Calculated properties

| formula | symmetry | system | theory | remark | result | experiment |
|---|---|---|---|---|---|---|
| BNaPt₃ | P6/mmm | neutral missing Na atom (V_Na) (14-fold site), 30-atom cell, μi = μi(pure element) | DFT-PBE | doubtful: it includes the strain energy of another functional's geometry | energy of formation 1.37 eV | - |
| TaW | P2/m | Nb on the Ta site (Nb_Ta) (next to 2 Ta and 6 W), sublattice concentration 1/16 | DFT-r2SCAN | - | density of states within about 0.4 eV of the Fermi energy 0.727 states/eV per atom | - |
| molybdenum(IV) telluride (MoTe₂) | P2₁/m | - | r²SCAN+D3(BJ) | - | formation energy per atom -0.29 eV atom⁻¹ | formation enthalpy = -84 kJ/mol (powder, 298.15 K, quoted from O'Hare and Hope) |
| AsSb₃ | R3̄m | neutral missing As atom (V_As), 32-atom simulation cell, +1.5% equibiaxial strain parallel to (0001) | DFT-PBE | - | calculated electronic gap between occupied and empty levels 0.000 eV | - |